DFT results

We ran DFT (PBEsol) on monoclinic Ni2Ti2GeSi [P21/m] and found that its average volume per atom is 13.2 Å³ per atom.
When FeNi5 [P-3m1] is calculated with WC, the electronic DOS in a window of about ±0.2 eV centered on the Fermi energy is 1.377 states/eV per atom, the spin polarization around the Fermi energy is -74.92 % and the largest atomic spin magnetic moment is 2.620 Bohr magnetons.
When a 2D sheet of GeS is calculated with DFT-LDA, the IP is 5.15 eV.
We ran DFT (PBE) on trigonal Al6Zr10O [P-31m] (under biaxial strain of -3.6% in the (11-20) plane) (remark: doubtful) and found that its E(ε) − E(0) is 32.49 meV atom⁻¹.
We ran DFT-LDA on Cr2In [I4/mmm] (remark: doubtful: it includes the strain energy of another functional's geometry) and found that its formation energy per atom is 0.27 eV/atom.
When tetragonal ordered Ta0.75Nb0.25C [I4/mmm] is calculated with DFT (PBEsol), the unit-cell parameter a is 4.440 Å, the c lattice constant is 8.898 Å, the crystal density is 12.95 g/cm³, the mean nearest-neighbour (NN) spacing is 2.218 Å, the min. Nb–1NN distance is 2.220 Å and the largest Nb–ligand distance in the first coordination shell is 2.236 Å.
We ran DFT (PBE) on tetragonal Sr5Si3 [I4/mcm] (under biaxial strain of +1% in the (001) plane) (remark: doubtful) and found that its electronic DOS in a window of about ±0.4 eV centered on the Fermi energy is 0.486 states/eV per atom.
We ran DFT (PBEsol) on orthorhombic NbTaO5 [Pmn21] (under biaxial strain of +1.5% in the (001) plane) and found that its computed E_gap is 2.17 eV.
We ran DFT (PBEsol) on monoclinic SnSi2O6 [C2] and found that its unit-cell parameter a is 9.200 Å, its b is 4.869 Å, its c lattice constant is 5.686 Å, its crystal density is 3.532 g/cm³, its mean nearest-neighbour (NN) spacing is 1.662 Å and its angle β between the conventional lattice vectors a and c is 90.72 degrees.
When CsCl-type CuSc is calculated with DFT (PBE), the unit-cell parameter a is 3.259 Å, the crystal density is 5.203 g/cm³ and the mean nearest-neighbour (NN) spacing is 2.823 Å. Experiment gives CuSc (Pm-3m) a = 3.256 Å (diffraction).
We ran PET-MAD-S 1.6 (machine-learned potential) on WTi3Si4 [Pmm2] and found that its average volume per atom is 14.6 Å³ per atom.
We ran PET-OMat-S (machine-learned potential) on Ga3Al3N3As2P [P31m] (-2.4% biaxial strain in the (0001) plane) and found that its average volume per atom is 16.1 Å³ per atom.
We ran DFT (PBEsol) on InF3 [R-3c] and found that its softest optical mode frequency at q = 0 (negative if unstable) is 109.9 cm-1, its ⟨ε∞⟩ is 2.344, its long-wavelength index of refraction (isotropic average) is 1.531 and its ne − no is 0.017. Measurements on it find a refractive index of 1.453 (at 589 nm, only one index listed).
When trigonal GaBP2 [P3m1] (under biaxial strain of -0.8% in the (0001) plane) is calculated with PBE+D3(BJ), the softest optical mode frequency at q = 0 (negative if unstable) is 109.5 cm-1.
When MgZn3Se4 [P3m1] is calculated with DFT (PBEsol) (remark: without LO-TO splitting), the highest Γ-point phonon frequency is 315 cm-1.
We ran DFT (PBEsol) on akimotoite (MgSiO3) [R-3] and found that its ΔE (vs. P21/c phase) is 51.85 meV atom⁻¹.